## monoclinic In2BAlSb4 (Pm)
PET-MAD-S 1.6 (machine-learned potential) results
Debye temperature (elastic): 243.0 K

## tetragonal ZrNi2B2 (I4/mmm)
HSE12s results
calculated electronic band gap: 0.00 eV

## dhcp Pd (P63/mmc), +1.6% uniaxial strain along [11-20], other dimensions held
GGA-PBEsol results
DOS within ~0.2 eV of EF: 2.201 states/eV per atom
mean Fermi velocity ⟨vF⟩: 2.332 10⁵ m/s
E(ε) − E(0): 3.188 meV per atom
uniaxial tensile stress (negative in compression): 3.977 GPa

## CaFeMnP2 (I-4m2)
r2SCAN meta-GGA results
remark: without LO-TO splitting
ω_max(Γ): 436 cm⁻¹

## orthorhombic ordered Si0.75Ge0.25O2 (Pmmm)
r2SCAN meta-GGA results
formation energy per atom: -2.59 eV/atom

## IrZnIn2 (P63/mmc)
GGA-PBEsol results
formation energy per atom: -0.15 eV/atom

## orthorhombic ordered RbAuSe0.5Te0.25S0.25 (Imm2), at a pressure of 6 GPa
r2SCAN meta-GGA results
average high-frequency dielectric constant: 5.568
static refractive index n(0) averaged over directions: 2.360

## rhombohedral ordered Cd0.25Hg0.25Zn0.5S (R3m)
Stillinger-Weber (force field) results
remark: without LO-TO splitting
ω_max(Γ): 451 cm⁻¹

## cubic SrCaAuP (F-43m)
GGA-PBEsol results
single-crystal elastic constant C44: 20.49 GPa
Poisson's ratio (Hill): 0.278
longitudinal sound velocity vl (polycrystalline): 3.887 km s⁻¹
isotropic aggregate VS: 2.155 km s⁻¹
Debye temperature (elastic): 248.7 K

## hexagonal germanium carbide (P-6m2), (0001) biaxial strain, ε = -1%
r2SCAN meta-GGA results
volume: 11.9 Å^3/atom

## trigonal SrSnF6 (P312), shear strain of +5.4% between the [11-20] and [1-100] directions
r2SCAN meta-GGA results
remark: without LO-TO splitting
ω_max(Γ): 589 cm⁻¹

## tetragonal BaRhGeSi2 (I4mm)
r2SCAN meta-GGA results
bulk resistivity at room temperature: 37.6 μΩ cm

## orthorhombic TiNbRu3Al (Amm2)
MACE-MPA-0 (machine-learned potential) results
volume: 14.8 Å^3/atom

## orthorhombic vanadium monoboride (Pnma)
r2SCAN meta-GGA results
volume: 9.0 Å^3/atom
measured: VB (Cmcm): volume 9.43 Å³/atom (diffraction)

## tetragonal Ta3Pb (P4/mmm)
WC results
remark: doubtful: it includes the strain energy of another functional's geometry
formation energy per atom: 0.20 eV/atom

## monoclinic ordered Si0.25Ge0.75N (Pm)
GGA-PBEsol results
bulk modulus: 88 GPa

## rhombohedral arsenic monoselenide (R-3m)
vdW-DF3-opt2 results
calculated electronic band gap: 0.00 eV
measured: AsSe (amorphous): optical gap 1.55 eV (298 K, photon energy where absorption coefficient is about 8 cm-1, optical transmission)

## SrCaAu2 (Fm-3m)
HSE06 hybrid DFT results
remark: without LO-TO splitting
ω_max(Γ): 165 cm⁻¹

## monoclinic PbSi5 (C2/m)
HSE06 hybrid DFT results
remark: doubtful
me*: 0.24 m₀

## tetragonal YTiRh2 (P4/mmm)
GGA-PBEsol results
DOS within ~0.2 eV of EF: 0.850 states/eV per atom
mean Fermi velocity ⟨vF⟩: 3.031 10⁵ m/s
arithmetic mean of the Voigt and Reuss shear moduli: 47.39 GPa
Young's modulus (Voigt–Reuss–Hill average): 128.8 GPa
single-crystal elastic constant C11: 223.4 GPa
single-crystal elastic constant C12: 105.2 GPa

## monoclinic B2Al2NAsP2 (C2)
DFT-LDA results
remark: doubtful: it includes the strain energy of another functional's geometry
energy of mixing ΔE_mix (reference states: B2Al2NP3 and B2Al2NAs3, both in space group C2): -19.61 meV per atom

## orthorhombic Cs2ZrSe3 (Cmcm)
DD-r2SCANH results
calculated electronic band gap: 3.08 eV

## Cd2HgS2Te (Imm2)
PET-OMat-S (machine-learned potential) results
bulk modulus: 45 GPa

## rhombohedral gallium telluride (R-3m)
DFT-LDA results
DOS within ~0.2 eV of EF: 0.031 states/eV per atom

## BaScGaTe4 (P-42m)
GGA-PBEsol results
hole effective mass (harmonic mean over directions): 0.505 m₀
arithmetic mean of the Voigt and Reuss shear moduli: 9.61 GPa
Young's modulus (Voigt–Reuss–Hill average): 25.45 GPa
single-crystal elastic constant C11: 36.50 GPa
single-crystal elastic constant C12: 11.78 GPa

## rhombohedral ordered In0.25Al0.75As0.25P0.75 (R3m)
r2SCAN meta-GGA results
volume: 22.4 Å^3/atom

## monoclinic RbTlIn2Cl4 (P2/m), (010) biaxial strain, ε = +3.6%
r2SCAN meta-GGA results
length of lattice vector a: 8.188 Å
unit-cell parameter b: 4.391 Å
unit cell dimension c: 8.193 Å
calculated density: 3.955 g cm⁻³
mean NN distance: 3.214 Å
minimum distance from In to its nearest neighbors: 3.193 Å

## MnAlGe (Pnma)
PET-OMat-S (machine-learned potential) results
formation energy per atom: -0.16 eV/atom

## TiMoTe4 (Pmmn)
rVV10 results
calculated electronic band gap: 0.00 eV

## C54-titanium disilicide
MACE-MPA-0 (machine-learned potential) results
volume: 14.0 Å^3/atom
measured: volume 14.14 Å³/atom (diffraction)

## triclinic ZnPbSn2P3Sb (P1), (100) biaxial strain, ε = +0.5%
r2SCAN meta-GGA results
length of lattice vector a: 5.968 Å
unit-cell parameter b: 6.220 Å
unit cell dimension c: 6.921 Å
calculated density: 5.463 g cm⁻³
mean NN distance: 2.537 Å
minimum distance from Pb to its nearest neighbors: 2.827 Å

## tetragonal VTiRh6 (P4/mmm)
GGA-PBEsol results
formation energy per atom: -0.53 eV/atom